Simulation summary

Formula	Space group	Functional	Atomic volume [A^3/atom]	experiment
Nb4W2CoNi	R-3m	MACE-MPA-0 (machine-learned potential)	15.9	-
W2VS3Se3	Cm	r²SCAN+D3(BJ)	19.0	-
TaO2	R-3m	rVV10	12.7	TaO2 (I41/a): volume = 11.31 Å³/atom (diffraction)
Co3Mo3Pt2	Pmm2	DFT (PBEsol)	13.3	-
ordered InSb0.2As0.8	I4/mmm	DFT-LDA	23.3	-
Mo2Co3Al	P63/mmc	r2SCAN meta-GGA	12.2	-
ZrSnPtSe6	P3m1	HSE06+D3	24.5	-
W5Cu	P4/mmm	BEEF-vdW	15.6	-